Simulation summary

Calculations on NaIn(TeO3)2 (Pbca, #61) (r²SCAN-relaxed geometry) with DD-RSH-CAM with spin-orbit coupling yield a calculated electronic band gap of 5.48 eV.
With HISS, we obtain for olivine-type beryllium aluminate (r²SCAN-relaxed geometry) a calculated electronic band gap of 9.63 eV. In the lab, BeAl2O4 (Pnma) shows a band gap of 9.0 eV (approximate value).
Calculations on neodymium phosphate (P2_1/c, #14) with B3LYP (remark: 4f levels left out) yield a calculated electronic band gap of 7.68 eV.
Calculations on chalcopyrite copper aluminum disulfide (I-42d, #122) with revTPSS yield a calculated electronic band gap of 1.86 eV. As measured, CuAlS2 (I-42d) has a band gap of 3.5 eV (chalcopyrite).
With DFT-HSE06, we obtain for MgGa2S4 (C2/c) a calculated electronic band gap of 3.21 eV.
With PBE0, we obtain for half-Heusler titanium cobalt antimonide a calculated electronic band gap of 2.13 eV.
With HSE06+D3, we obtain for Ru2TiGe (Fm-3m, #225) a calculated electronic band gap of 0.59 eV.
With rVV10, we obtain for demicheleite-(Cl) (bismuth sulfochloride) a calculated electronic band gap of 1.71 eV. Measurements on it find a band gap of 1.89 eV (SbSI type).
Calculations on yttrium gallium garnet (Ia-3d, #230) (r²SCAN-relaxed geometry) with G0W0@r2SCAN, plus r2SCAN's shift by spin-orbit coupling yield a calculated electronic band gap of 6.03 eV. As measured, it has a band gap of 6.6 eV (garnet, 298 K).
Calculations on galena (lead sulfide) (Fm-3m, #225) (at the r2SCAN+rVV10 geometry) with CAM-B3LYP yield a calculated electronic band gap of 3.13 eV. Measurements on it find a band gap of 0.41 eV (powder, diffuse reflectance).
Calculations on La3Te4 (I-43d, #220) (at the r2SCAN+rVV10 geometry) with HISS yield a calculated electronic band gap of 0.00 eV.
With r2SCAN+D3, we obtain for delafossite copper aluminum oxide (R-3m, #166) a calculated electronic band gap of 2.28 eV.
Calculations on chalcopyrite AgGaS2 (I-42d) with DFT (LDA) yield a calculated electronic band gap of 0.92 eV. Experiment gives it a band gap of 2.7 eV (300 K, thermal gap).
Calculations on PbCrO4 (P21/c) (on the r2SCAN structure) with DD-RSH-CAM with spin-orbit coupling yield a calculated electronic band gap of 3.68 eV. In experiments on it, the band gap is 2.3 eV.
Calculations on cesium germanium iodide (R3m, #160) with vdW-DF2 yield a calculated electronic band gap of 1.43 eV. Experimentally, it has a band gap of 1.6 eV.
Calculations on tetragonal barium tungstate (r²SCAN-relaxed geometry) with LC-ωPBE yield a calculated electronic band gap of 11.96 eV.
With HLE17, we obtain for europium(II,III) sulfide (I-43d, #220) (r²SCAN-relaxed geometry) a calculated electronic band gap of 0.00 eV. In experiments on Eu3S4 (I-43d), the optical gap is 1.7 eV (Th3P4 type, optical absorption edge).
With PBE0, we obtain for phenacite-type lithium molybdate a calculated electronic band gap of 6.90 eV.
With RPBE, we obtain for AgBiP2S6 (P-1) (remark: it relaxed far from the starting structure) a calculated electronic band gap of 1.41 eV. In experiments on it, the band gap is 1.7 eV (powder, 295 K, diffuse reflectance).
With r2SCAN0, we obtain for YInO3 (P63cm) a calculated electronic band gap of 4.69 eV. Experiment gives it a band gap of 3.8 eV (powder, diffuse reflectance edge).
Calculations on double perovskite Ba2EuSbO6 with r2SCANh yield a calculated electronic band gap of 2.56 eV.
Calculations on rock-salt EuSe (Fm-3m) with LAK yield a calculated electronic band gap of 0.00 eV. Measurements on it find a band gap of 1.8 eV (NaCl structure, 4f7 to 4f6(5d6s)1 gap).
Calculations on 1T-zirconium diselenide (P-3m1, #164) (at the r2SCAN+rVV10 geometry) with PBE0 yield a calculated electronic band gap of 1.60 eV. Experiment gives ZrSe2 (P-3m1) a band gap of 1.1 eV (1T).
Calculations on ilmenite nickel titanate (R-3, #148) (structure optimized with r2SCAN+U) with HLE17 yield a calculated electronic band gap of 2.31 eV.